monoclinic Rb₅HBr₃F (Cm), constrained to the Cs₅HBr₃F lattice
functional: DFT-HSE06
calculated band gap: 3.72 eV

rhombohedral KAsTe₂ (R3m)
functional: TPSS
calculated band gap: 0.76 eV

Ni5Al4Si (P4/mmm)
functional: DFT-HSE06
calculated band gap: 0.00 eV

monoclinic RbTaSCl₄ (C2), +2% (010) biaxial strain, out-of-plane dimension fixed
functional: TASK
calculated band gap: 3.32 eV

monoclinic Mg₃CdS₃Se (Cm)
functional: AM05
calculated band gap: 2.37 eV

cubic ordered Al₀.₂₅In₀.₇₅N (P4̄3m), constrained to the ScIn₃N₄ lattice
functional: HISS
calculated band gap: 1.93 eV

wurtzite MgTe, (0001) in-plane biaxial strain of -1.5%
functional: DFT (LDA)
calculated band gap: 2.50 eV
expt.: unstrained MgTe (β, wurtzite, P63mc): band gap 3.49 eV (direct)

monoclinic GeSiCSn (Cc), at p = 5 GPa
functional: DFT-PBEsol
calculated band gap: 0.00 eV

IrPt (Pm-3m)
functional: HSE12
calculated band gap: 0.00 eV

half-Heusler ZrCoSb
functional: optB88-vdW
calculated band gap: 1.09 eV

trigonal Si₂MoVN₄ (P3m1)
functional: DFT-PBEsol
calculated band gap: 0.00 eV

cubic Tl₂SiF₆ (Fm3̄m)
functional: WC
calculated band gap: 4.94 eV

orthorhombic AuCu₄InSn₂ (Pmm2)
functional: DFT (LDA)
calculated band gap: 0.00 eV

fergusonite LaNbO₄ (C2/c)
functional: DFT-HSE06
calculated band gap: 5.37 eV
expt.: band gap 4.35 eV (monoclinic fergusonite, powder, UV-vis diffuse reflectance)

anti-Ruddlesden-Popper Ca4Sb2O (I4/mmm)
functional: GW (G0W0 from r2SCAN)
calculated band gap: 2.16 eV

Mg3Hf2TiIr3Al3 (Imm2)
functional: DFT-HSE06
calculated band gap: 1.55 eV